Simulation summary

[LAK] CsSc(SeO3)2 in #62: calculated smallest direct gap = 4.80 eV [experimental value: optical gap 5.2 eV (298 K, UV-vis diffuse reflectance)]
[BLYP] OsAl2 in #139: calculated smallest direct gap = 1.07 eV
[HSE06+D3] zincblende AlP in #216: lattice parameter a = 5.420 angstrom [experimental value: a = 5.451 Å (cubic)]
[r2SCAN+D3] pyrite-type PtSb2 in Pa-3: average volume per atom = 22.6 Å3/atom [experimental value: volume 22.28 Å³/atom (diffraction)]
[revPBE+D3] chalcopyrite ZnSiAs2 in #122: average volume per atom = 20.9 Å3/atom
[vdW-DF-cx] geikielite (MgTiO3): enthalpy of formation = -3.10 eV/atom [experimental value: formation enthalpy -1572 kJ/mol (powder, 298 K, quoted from thermochemical tables)]
[r2SCAN] Eu9MgB20O41S2 in #176: lattice parameter a = 8.271 angstrom, length of lattice vector c = 25.019 angstrom
[RPBE] Ga4SnSe7 in #7: lattice parameter a = 7.870 angstrom, unit-cell parameter b = 6.990 angstrom, length of lattice vector c = 13.630 angstrom, ∠(a, c) = 104.91 deg [experimental value: a = 7.577, b = 6.666, c = 13.023 Å (293 K, X-ray diffraction, on the paper's own axes)]